First-principles data

formula, space group, system, functional, result, observed
NaLi5Cu3Sn3, P3m1, -, DFT (r2SCAN), V/N 16.4 A^3/atom, -
magnesium metagermanate (MgGeO3), P-31c, -, hybrid DFT (HSE06), computed smallest direct gap 5.83 eV; computed energy gap including spin-orbit interaction 5.75 eV, "MgGeO3 (Pbca): optical gap = 5.68 eV (polycrystal, 295 K, diffuse reflectance)"
Pd2Sc2Se3, R-3m, (01-15)-oriented surface, DFT (r2SCAN), E_surf 0.30 J m⁻², -
Ag31SbO16N16S8, P1, -, "r2SCAN, without spin-orbit coupling, over all directions", effective mass of electrons 1.00 mₑ, -